Simulation summary

formula & symmetry & system & theory & mean atomic volume [A^3/atom] & expt. \\
\hline
ordered Mg$_{0.5}$Zn$_{0.5}$Se & P3m1, #156 & +0.8% biaxial strain in the (0001) plane & PET-OMAD-S+D3(BJ) (machine-learned potential) & 24 & - \\
RuCoAl$_{2}$ & P2$_{1}$, #4 & - & LDA & 13 & - \\
CoNiGe$_{2}$Si$_{2}$ & R$\bar{3}$m, #166 & - & RPBE & 15 & - \\
ordered Hf$_{0.75}$Zr$_{0.25}$S$_{1.25}$Se$_{0.75}$ & Pm, #6 & - & PET-OMAD-S+D3(BJ) (machine-learned potential) & 21 & - \\
Rb3K3Ag2O2 & P-4m2 & - & MACE-MPA-0 (machine-learned potential) & 33 & - \\
W & - & -1.5% biaxial strain in the (001) plane & r2SCAN & 15 & unstrained W (Im-3m): volume = 15.85 Å³/atom (298 K, diffraction) \\
TiZr$_{2}$N$_{3}$ & P$\bar{3}$m1, #164 & - & PET-OMat-S (machine-learned potential) & 11 & - \\
ordered W$_{0.5}$Mo$_{0.5}$Se$_{2}$ & P$\bar{6}$m2, #187 & +1.2% biaxial strain in the (0001) plane & r²SCAN+rVV10 & 21 & - \\
ordered InAs$_{0.75}$P$_{0.25}$ & P$\bar{4}$3m, #215 & - & GFN1-xTB (tight binding) & 28 & - \\
Pb$_{2}$SnTiO$_{6}$ & Imm2, #44 & - & PBE & 14 & - \\
ScGaO$_{3}$ & R3c, #161 & - & PBEsol & 11 & - \\
BaAl$_{2}$ZrO$_{6}$ & P2$_{1}$/m, #11 & at 3 GPa & PBEsol & 13 & - \\
hexagonal La$_{2}$O$_{3}$ & P$\bar{3}$m1, #164 & -0.8% biaxial strain in the (0001) plane & PBEsol & 16 & unstrained La2O3 (Ia-3): volume = 18.62 Å³/atom (diffraction) \\
HfNi$_{2}$Si$_{2}$ & I4/mmm, #139 & +2% biaxial strain in the (001) plane & PBEsol & 13 & - \\
ordered Ba$_{0.5}$Ca$_{0.5}$CdO$_{2}$ & P4/mmm, #123 & - & PBE & 17 & - \\
PtPd$_{2}$NiSi$_{4}$ & Pm, #6 & - & PET-MAD-S 1.6 (machine-learned potential) & 14 & - \\
ZrVF$_{6}$ & I4/mmm, #139 & - & MACE-MPA-0 (machine-learned potential) & 18 & ZrVF6 (Fm-3m): volume = 16.74 Å³/atom (diffraction) \\
Pb$_{2}$ZnSeTe$_{2}$ & P$\bar{3}$m1, #164 & - & PBE & 30 & - \\
Sr2RuSnO6 & I4/m & +1.6% uniaxial strain along [001] & PBE & 13 & - \\
HfZr$_{2}$MoN$_{4}$ & C2/m, #12 & - & PET-OMat-S (machine-learned potential) & 12 & - \\
Hf$_{2}$ZrTi$_{3}$N$_{6}$ & Cm, #8 & -1% biaxial strain in the (001) plane & PBEsol & 10 & - \\
GeSi2O6 & C222 & +3% uniaxial strain along [010] & PET-MAD-S 1.6+D3(BJ) (machine-learned potential) & 15 & - \\
Pb2ZnN2 & I4/mmm & at 2.5 GPa & LDA & 17 & - \\
Na$_{2}$Tl$_{2}$Fe$_{2}$O$_{7}$ & P$\bar{3}$m1, #164 & - & PBE+U & 17 & - \\
θ-Al2O3 & C2/m & +0.8% biaxial strain in the (001) plane & rigid-ion Morse (force field) & 9 & unstrained Al2O3 (C2/m): volume = 9.37 Å³/atom (diffraction) \\
2H-CuAlO$_{2}$ & - & - & r2SCAN & 10 & volume = 9.99 Å³/atom (diffraction) \\
ordered InGa$_{0.5}$Al$_{0.5}$S$_{3}$ & R3, #146 & - & PBEsol & 20 & - \\
SnO & Cmce, #64 & started as Cmc21 & r²SCAN+D3(BJ) & 18 & SnO (P4/nmm): volume = 17.46 Å³/atom (diffraction) \\
B1 PbSe & - & - & GFN1-xTB (tight binding) & 26 & volume = 28.71 Å³/atom (diffraction) \\
ilmenite CdSnO$_{3}$ & R$\bar{3}$, #148 & - & PET-OMat-S (machine-learned potential) & 14 & - \\
Ba$_{2}$YTaO$_{6}$ & Fm$\bar{3}$m, #225 & -1% uniaxial strain along [110] & PBE & 15 & - \\
ordered In$_{0.5}$Ga$_{0.5}$P$_{0.25}$Sb$_{0.25}$As$_{0.5}$ & C2, #5 & +1% uniaxial strain along [010] & PBE & 27 & - \\